Within PET-OMat-S (machine-learned potential), Al4Ge2NiY2 (I4/mmm) ((110) in-plane biaxial strain of -1.2%) is found to have an energy relative to the unstrained cell of 3.495 meV/atom and a mean in-plane stress, positive in tension of -2.536 GPa.

In the lab, BaMoO4 (I41/a) shows a = 5.56 Å (powder XRD) and a density of 4.975 g/cm³ (298 K). Within hybrid DFT (HSE06), scheelite-type BaMoO4 is found to have a lattice constant a of 5.622 Å, a lattice constant c of 12.78 Å, a density of 4.887 g/cm³, a mean distance to the nearest neighbour of 1.928 Å, a shortest distance from O to its first shell of neighbours of 1.762 Å and a longest distance from O to its first shell of neighbours of 1.762 Å.

Within sX-LDA, HfN2W (P-6) (+1.6% biaxial strain parallel to (10-10), zero out-of-plane strain) is found to have a theoretical band gap of 0.0 eV.

Within MACE-MPA-0 (machine-learned potential), Cd2Mg2O5Zn (Cm) (remark: without LO-TO splitting) is found to have a highest zone-center phonon frequency of 529 cm⁻¹.

Within MACE-MPA-0 (machine-learned potential), Ag3NO3Se (R3c) is found to have an elastic constant C44 of 11.38 GPa, a Poisson's ratio (Hill average) of 0.391, a longitudinal speed of sound in a polycrystal of 2.853 km/s, a transverse speed of sound in a polycrystal of 1.206 km/s and an elastic Debye temperature of 161.6 K.

Within evGW0@r2SCAN, Cd3Mg3S3Se2Te (Cm) is found to have a theoretical smallest direct gap of 2.675 eV.

Within hybrid DFT (HSE06), FeO3Sc (P4mm) is found to have a theoretical band gap of 3.8 eV.

Na2TiN2 (P-3m1) was studied in PET-MAD-S 1.6 (machine-learned potential), where its elastic constant C44 equals 18.94 GPa and its Poisson's ratio (Hill average) equals 0.203.

Within PET-OMat-S (machine-learned potential), In3PdPt (P2/m) is found to have a bulk modulus of 90 GPa.

Ca2O7Ta2 (Fd-3m) was studied in mBJ, where its theoretical smallest direct gap equals 3.218 eV.

AuCaNSr (Cmcm) was studied in SevenNet-l3i5 (machine-learned potential), where its shear modulus (Hill average) equals 25.00 GPa, its Young's modulus (Hill average) equals 63.47 GPa, its Poisson's ratio (Hill average) equals 0.270, its longitudinal speed of sound in a polycrystal equals 3.540 km/s, its transverse speed of sound in a polycrystal equals 1.988 km/s and its elastic Debye temperature equals 234.3 K.

Within DFT-PBEsol, Pb2Hg2ZnSe5 (I-4m2) (remark: doubtful) is found to have a hole mass (harmonic mean over directions) of 0.380 m_e.

Hg2Mg2Sr (I4/mmm) ((100) in-plane biaxial strain of +0.8%) was studied in HISS (remark: doubtful: the k-mesh, or the interpolation on it, may be too coarse), where its energy relative to the unstrained cell equals 0.827 meV/atom and its mean in-plane stress, positive in tension equals 0.616 GPa.

Measurements on AsSeU (P4/nmm) find a saturation moment per atom of 0.43 μB (4.2 K, spontaneous moment from easy-axis magnetisation). Within AM05, AsSeU (P4/nmm) is found to have a net magnetic moment of 0.7 μB per atom.

Within DFT (r2SCAN), Fe4GeMn2Si (P4/mmm) (remark: doubtful: it relaxed to a cell whose proportions differ from the given one's by over 8%) is found to have a volume of 12 Å³ per atom.

NpAl3 (Pm-3m) (+4.5% uniaxial strain along [110]) was studied in DFT (r2SCAN) (remark: not the ground state), where its net magnetic moment equals 1.0 μB per atom.